Calculations on SnTe3 [P21/m] with HSE06 yield a calculated VBM–CBM gap of 0.0 eV.
Calculations on InPS4 [I-4] with B3LYP yield a calculated VBM–CBM gap of 3.7 eV. In the lab, it shows a band gap of 3.44 eV.
With HSE06, we obtain for PbBiO2Br [I4mm] a calculated VBM–CBM gap of 2.6 eV. Measurements on PbBiO2Br (anti-ThCr2Si2 type) find a band gap of 2.47 eV.
With r²SCAN+rVV10, we obtain for AuSn3Se2 [P-3m1] a calculated VBM–CBM gap of 0.0 eV.
Calculations on Mg4Nb2O9 [P2_1/c] with HSE06 yield a calculated VBM–CBM gap of 5.1 eV.
With HSE06, we obtain for Ba3In3N5 [C2/c] a calculated VBM–CBM gap of 1.7 eV.
Calculations on Zn3TeS2 [Imm2] with HSE06 yield a calculated VBM–CBM gap of 2.2 eV.
With optB86b-vdW, we obtain for LaIr [P6_3/mmc] a calculated VBM–CBM gap of 0.0 eV.
With r²SCAN, we obtain for SrPb3 [Pm-3m] a calculated VBM–CBM gap of 0.0 eV. When it is measured, the band gap is 0 eV (a metal, no gap).
Calculations on Li2ZnSiTe4 [I-42m] with HSE06 yield a calculated VBM–CBM gap of 1.8 eV.
Calculations on Ca5V3O13 [P6_3/m] with HSE06 yield a calculated VBM–CBM gap of 3.4 eV.
With HSE06, we obtain for Sb2TeCl [R-3m] (remark: without spin-orbit coupling) a calculated VBM–CBM gap of 0.1 eV.